First-principles data

With HSE, we obtain for ordered Hg0.5Zn0.5O (space group R-3m, rhombohedral) a computed smallest valence-to-conduction band separation at the same k-point of 2.48 eV, a crystal density of 9.06 g/cm^3 and a signed distance to the hull of all other phases (positive above) of 90 meV atom⁻¹.
With r2SCAN with independent particles and HSE06's gap, where absorption reaches 1 per μm, we obtain for Ca2Hf5O12 (space group P1, triclinic) (remark: by direct transitions alone, 0.14 eV above the indirect gap) an optical absorption edge taken at α = 1 μm⁻¹ of 6.41 eV.
Calculations on Cu4Ge2HI4Cl (space group P-3m1, trigonal) with r2SCAN with independent particles and HSE06's gap, where absorption reaches 1 per μm yield an optical absorption edge taken at α = 1 μm⁻¹ of 1.45 eV.
Calculations on ordered BeTe0.8Se0.2 (space group R3m, rhombohedral) with HSE yield a computed smallest valence-to-conduction band separation at the same k-point of 3.04 eV.
Calculations on Ta3Zn2Al10 (space group C2/m) with r²SCAN yield a middle principal plasma frequency normalised by the highest of 0.94, a solar absorption efficiency of a flat surface of 44 %, a visible light transmission (VLT) at 10 nm film thickness of 12 %, a localised surface plasmon Q factor (−ε1/ε2) for 633 nm light of 0.00, a reflectance at 633 nm of 57 % and a reflectance difference between polarizations at 633 nm of 7 points.
With r²SCAN, we obtain for HgS2 (space group C2/c, monoclinic) an elastic shear modulus of 7 GPa and a modulus of elasticity in tension of 18 GPa.
Calculations on MoSI (space group F-43m, cubic) with HSE yield a computed Eg of 1.7 eV.
Calculations on Mn3Fe4Co8Ga (space group Pm-3m, cubic) with r²SCAN yield a signed distance to the hull of all other phases (positive above) of 7 meV atom⁻¹, an E_coh of 4.53 eV/atom and a DOS at the Fermi level of 0.32 per eV per atom.
Calculations on ScGa3O3N2 (space group P63/mmc) with HSE yield a net spin moment of 0.0 μB/atom.
Calculations on BaTiV2O6 (space group Cmc2_1, orthorhombic) with r2SCAN+U yield a bulk modulus B of 102 GPa.
Calculations on ordered Zr0.5Ti0.5 (space group Pmma, orthorhombic) with r²SCAN yield a net spin moment of 0.0 μB/atom.
With HSE, we obtain for ordered Sr0.5Ca0.5ZrO3 (space group Pmc2_1, orthorhombic) a computed smallest valence-to-conduction band separation at the same k-point of 5.53 eV.
With r²SCAN, we obtain for NdBO3 (space group Pnma) an elastic shear modulus of 58 GPa and a modulus of elasticity in tension of 151 GPa.
With PBEsol, with HSE06's band energies, we obtain for ZrS2 (space group P-3m1) a p-type weighted mobility μp(md*/m0)^(3/2) of 87 cm²/Vs and a hole mobility perpendicular to the c axis in a tetragonal, trigonal or hexagonal crystal of 14 cm²/Vs.
With MPB, on r2SCAN with the gap of HSE06, we obtain for Be2Ga4Sn2SiO14 (space group P1, triclinic) a shortest anomalous-dispersion wavelength λ_min of a waveguide of 561 nm.
Calculations on SnP (space group I4mm, tetragonal) with r²SCAN yield a r2SCAN electron-phonon resistivity at 300 K in the lowest-resistivity direction of 6.00 micro-ohm cm, a maximum-to-minimum directional resistivity ratio from the r²SCAN functional of 8.04, a r2SCAN electron-phonon resistivity at 77 K in the Ziman approximation of 1.07 micro-ohm cm, a temperature coefficient of the phonon-limited resistivity at 300 K in r2SCAN of 0.377 % per K, a Drude mean free time of electrons at 300 K from the r2SCAN functional of 10.6 fs and an unscreened plasma frequency ωp from the r²SCAN functional of 7.39 eV.
With HSE, we obtain for rock-salt YN (space group Fm-3m) a mean atomic volume of 15 A^3/atom. Experimentally, it has a volume of 14.50 Å³/atom (diffraction).
Calculations on LaRhC (space group P4_2/mmc, tetragonal) (spin-orbit: if heavy) with r²SCAN yield a phonon-limited resistivity at 300 K along the most conductive direction (r2SCAN, with any spin-orbit correction) of 11.48 micro-ohm cm, a resistivity anisotropy ρ_max/ρ_min (r2SCAN, with any spin-orbit correction) of 4.52, an electrical resistivity due to phonon scattering at 77 K in the Ziman approximation, using r2SCAN with any correction for spin-orbit interaction of 2.55 micro-ohm cm, a phonon-limited TCR at 300 K of 0.403 % per K, an electron Drude lifetime τD at T = 300 K from r2SCAN, with spin–orbit correction if any of 15.0 fs and an unscreened free-carrier plasma energy (r2SCAN meta-GGA, any SOC correction included) of 4.59 eV.
With HSE, we obtain for InAsSe3 (space group R3m) a min[E_CB2(k) − E_CB1(k)] for k near the CBM (HSE06, up to 5 eV) of 0.91 eV and a limited electron m*_DOS (HSE06) of 0.24 m₀.
Calculations on TiGeSi (space group Fdd2, orthorhombic) with r²SCAN yield an elastic shear modulus of 106 GPa and a modulus of elasticity in tension of 253 GPa.
With r²SCAN, we obtain for Al3VO7 (space group R3m) (temperature: 300) a largest principal value of the r2SCAN BTE lattice thermal conductivity tensor at 300 K of 9.12 W/(m·K), a Tr(κL)/3 of the isotopically pure material at 300 K (BTE, r2SCAN functional) of 8.52 W/(m·K), a r2SCAN BTE 4ph share of heat-carrying phonon scattering at T = 300 K of 19.3 %, a κ-weighted median phonon MFP (r2SCAN, BTE, 300 K) of 31.6 nm, a BTE-calculated LTC along the a axis at 300 K using r2SCAN of 9.12 W/(m·K) and a component of the lattice thermal conductivity tensor along b at 300 K (DFT-r2SCAN, BTE) of 9.12 W/(m·K).
With Boltzmann equation in r2SCAN, we obtain for VO(SO4) (space group P2_1/c, monoclinic) (temperature: 300) (remark: without scattering by spins) a κl,avg (300 K, phonon BTE, r2SCAN) of 7.13 W/(m·K), a smallest eigenvalue of the κL tensor at 300 K (r2SCAN-BTE) of 3.38 W/(m·K) and a max-to-min anisotropy ratio of the phonon thermal conductivity at 300 K from r²SCAN BTE calculations of 2.77.
With r²SCAN, we obtain for the (010) surface of Cu4Te5Se (space group Pmmn) a WF of 4.7 eV.
Calculations on Cs2LiVO4 (space group Cmc2_1, orthorhombic) with r²SCAN yield a bulk modulus B of 33 GPa.
Calculations on Li4Bi3 (space group I4/mmm, tetragonal) with r²SCAN yield a spectral width of the hyperbolic region of 1.27 eV, a C* of 16, a lightness in CIE L*a*b* colour space of 83, an a* of -1, a CIE b* of 16 and a minimum plasma frequency over polarization directions of 1.52 eV.
With HSE, we obtain for Li3Ti4PdPt3In3Sn (space group R3m, rhombohedral) a computed smallest valence-to-conduction band separation at the same k-point of 1.29 eV.
Calculations on CsYMnS3 (space group Cmcm, orthorhombic) with r2SCAN+rVV10 yield a ΔHf of -1.8 eV/atom.
With Boltzmann equation in r2SCAN, with Pt's mass set to 48, we obtain for Pt2TiO6 (space group P4_2/mnm, tetragonal) (temperature: 300, mass of: Pt, mass: 48.0) a directionally averaged κL at 300 K from the r2SCAN phonon BTE with one element's mass altered of 29.05 W/(m·K), a largest eigenvalue of κ_lat (r2SCAN, phonon BTE, T = 300 K, one element's mass altered) of 32.57 W/(m·K), a minimum over directions of the lattice thermal conductivity κl at 300 K from r2SCAN Boltzmann transport with mass substitution on one element of 27.29 W/(m·K), a r2SCAN-BTE phonon thermal conductivity anisotropy factor (highest/lowest direction) at 300 K after changing the atomic mass of one element of 1.19, an orientationally averaged lattice thermal conductivity κl at 300 K with monoisotopic elements and mass substitution on one species (Peierls–Boltzmann equation, r2SCAN) of 29.44 W/(m·K) and an average phonon linewidth-to-frequency ratio at 300 K from the r2SCAN Boltzmann transport equation with the mass of one element modified of 0.79 %.
With HSE06 with spin-orbit coupling where it matters, averaged at 300 K, over all directions, we obtain for GeSeS (space group Pnna, orthorhombic) (carriers: holes) a direction-averaged hole mass from HSE06 of 1.03 m₀.
With r²SCAN, we obtain for ZnAlPSe (space group R3m) a mean atomic volume of 21 A^3/atom.
With r²SCAN, we obtain for the (114) surface of TiRhPt6BeSi (space group Imm2) a surface energy σ of 2.0 J/m2.
Calculations on Cu2Ta4O11 (space group C222_1, orthorhombic) with r2SCAN+U yield a bulk modulus B of 182 GPa.